Within PET-OMat-S (machine-learned potential), orthorhombic Al4B3As7 in Imm2 is found to have an average volume per atom of 19 Å³/atom.
cubic Mg2C in Fm-3m (-2.25% isotropic strain within the (001) plane) was studied in r2SCAN, where its average volume per atom equals 13 Å³/atom.
monoclinic Ni3HfSi4 in Pm (-1.5% isotropic strain within the (010) plane) was studied in PBEsol, where its average volume per atom equals 13 Å³/atom.
NiCuAl2 in P4/mmm (-1% biaxial strain in the (001) plane) was studied in HSE06, where its average volume per atom equals 12 Å³/atom.
Within SevenNet-l3i5 (machine-learned potential), Ta2Ni3 in P4/nmm (+0.5% biaxial strain in the (001) plane) is found to have an average volume per atom of 14 Å³/atom.
rhombohedral KBrI6 in R-3m was studied in PET-OMat-S (machine-learned potential) (remark: doubtful: it relaxed to a cell whose proportions differ from the given one's by over 8%), where its average volume per atom equals 52 Å³/atom.
Within HSE06, monoclinic Bi2GaMgPd8Mn4 in C2/m is found to have an average volume per atom of 17 Å³/atom.
tetragonal InBiOS2 in P4/nmm was studied in r²SCAN+rVV10, where its average volume per atom equals 20 Å³/atom.
tetragonal Pt3Fe4 in I4/mmm was studied in PBEsol, where its average volume per atom equals 13 Å³/atom.
tetragonal PbLiTeF in P4/nmm was studied in PBEsol, where its average volume per atom equals 21 Å³/atom.
Within PBEsol, tetragonal Al5IrTi4 in P4/mmm is found to have an average volume per atom of 15 Å³/atom.
Within PBEsol, tetragonal CoIrMn6 in P4/mmm is found to have an average volume per atom of 11 Å³/atom.
Ca3BiClBr2 in P4/mmm was studied in SCAN, where its average volume per atom equals 32 Å³/atom.
tetragonal Mn4WTi5 in P4/mmm (at 16 GPa) was studied in r2SCAN, where its average volume per atom equals 13 Å³/atom.
tetragonal LuNaO2 in I41/amd was studied in MACE-MPA-0 (machine-learned potential), where its average volume per atom equals 13 Å³/atom.
In4GaP4Bi in R3m was studied in PBEsol, where its average volume per atom equals 26 Å³/atom.
ScTaO4 in P21 was studied in r2SCAN, where its average volume per atom equals 11 Å³/atom.
tetragonal ReVZr2Ge2 in P-4m2 was studied in PBEsol, where its average volume per atom equals 17 Å³/atom.
Within HSE06, orthorhombic TiZrFr8Te8 in Amm2 is found to have an average volume per atom of 53 Å³/atom.
Experimentally, unstrained WLa2O6 (Pmn21) has a volume of 15.04 Å³/atom (298 K, diffraction). Within MACE-MPA-0 (machine-learned potential), orthorhombic WLa2O6 in Pmn21 (-1.5% isotropic strain within the (001) plane) is found to have an average volume per atom of 15 Å³/atom.
Ti4MoGa in P4/mcc was studied in PBEsol, where its average volume per atom equals 17 Å³/atom.
Within CHGNet 0.3.0 (machine-learned potential), tetragonal ordered Cd0.25Zn0.75O in P-4m2 (-0.75% isotropic strain within the (001) plane) is found to have an average volume per atom of 13 Å³/atom.
Within PBEsol, orthorhombic VTiHf2O8 in Pmm2 (ε_[010] = -0.8%, uniaxial) is found to have an average volume per atom of 12 Å³/atom.
Within r²SCAN+D3(BJ), CdGa2O4 in R3m is found to have an average volume per atom of 11 Å³/atom.
As measured, ZnGeAs2 (I-42d) has a volume of 22.40 Å³/atom (diffraction). Within PET-OMAD-S (machine-learned potential), orthorhombic ZnGeAs2 in Fdd2 is found to have an average volume per atom of 22 Å³/atom.
Within PBEsol, Hg2ZnTe3 in Immm is found to have an average volume per atom of 26 Å³/atom.
tetragonal RhIrCo4Si2 in P-4m2 was studied in HSE06 (remark: doubtful: it relaxed to a cell whose proportions differ from the given one's by over 8%), where its average volume per atom equals 12 Å³/atom.
Within PBEsol, tetragonal Al5CuPtAg in P4mm (ε_[001] = +0.75%, uniaxial) is found to have an average volume per atom of 15 Å³/atom.
Within PET-OMAD-S (machine-learned potential), tetragonal Cd8Mg in I4/mmm is found to have an average volume per atom of 21 Å³/atom.
monoclinic BaSbAs2 in C2/m (at 4 GPa) was studied in r2SCAN, where its average volume per atom equals 28 Å³/atom.
Within TM, orthorhombic AlGa3In2As6 in C222 is found to have an average volume per atom of 24 Å³/atom.
tetragonal Zn3FeY4 in P4/mmm was studied in PBEsol, where its average volume per atom equals 21 Å³/atom.